PdNiGeSi in No. 99 | SevenNet-0 (machine-learned potential) | compression modulus 149 GPa
ScGeSbTe4 in Cmme | PBE | unit cell dimension a 8.463 Å | b-axis lattice constant 11.83 Å | lattice constant c 8.593 Å | volumetric mass density 5.789 g/cc | mean nearest-neighbour distance 2.968 Å | minimum distance from Sc to its nearest neighbors 2.958 Å
Bi$_8$Se$_9$ in No. 166 | r²SCAN+rVV10 (remark: doubtful: it includes the strain energy of another functional's geometry) | enthalpy of formation -0.38 eV per atom [measured: formation enthalpy -500 kJ/mol (powder, 298 K, EMF of concentration cells)]
LaMn$_2$F$_{11}$ in No. 140 | r²SCAN | highest spin magnetic moment among all atomic sites 2.800 μB
RuAl$_2$ in No. 139, +0.5% isotropic strain within the (001) plane | PBE | lowest optical-branch frequency at the BZ center (negative for an imaginary mode) 243.2 cm^-1
cubic BaZrO3 in Pm-3m, started as R3m | HSE06@PBE | computed minimum direct band gap 5.303 eV [measured: smallest direct gap 4.86 eV (cubic perovskite, UV-visible transmittance)]
ordered Hf$_{0.25}$Zr$_{0.75}$Se$_2$ in No. 121 | PBE | average volume per atom 24.4 Å^3/atom
ordered Zr$_{0.2}$Ti$_{0.8}$N in No. 87 | PBE | unit cell dimension a 6.841 Å | lattice constant c 4.347 Å | volumetric mass density 5.759 g/cc | mean nearest-neighbour distance 2.104 Å | minimum distance from Ti to its nearest neighbors 2.086 Å | distance from Ti to its farthest first-shell neighbor 2.187 Å